tetrataenite (FeNi) (-2% [110] uniaxial strain) was studied in r²SCAN, where its electronic density of states near the Fermi level (within about 0.2 eV) equals 0.588 states/eV per atom, its mean Fermi velocity ⟨vF⟩ equals 5.305 10⁵ m/s, its spin polarisation in the vicinity of the Fermi level equals -54.67 %, its largest local magnetic moment (spin contribution) equals 2.939 μB, its strain energy Es equals 0.916 meV atom⁻¹ and its applied uniaxial stress (σ > 0 for tension) equals -1.670 GPa. Measurements on unstrained FeNi (alloy, Fm-3m) find an ordered moment of 2.6 μB (for Fe, neutron diffuse scattering).

Within rev-vdW-DF2, monoclinic MnNiP2S6 in C2, #5 (ε_biax = +2.4% in the (001) plane) is found to have a largest local magnetic moment (spin contribution) of 4.117 μB, a strain energy Es of 9.749 meV atom⁻¹ and a mean biaxial stress (tension positive) of 3.411 GPa.

Within PBE+D3(BJ), orthorhombic ordered Sn0.25Si0.75C in Pmm2, #25 is found to have a formation enthalpy of 0.05 eV per atom.

Cr2Co4Ta2Si7 in I4/mmm was studied in PBE, where its net magnetic moment μ equals 0.00 Bohr magnetons per atom.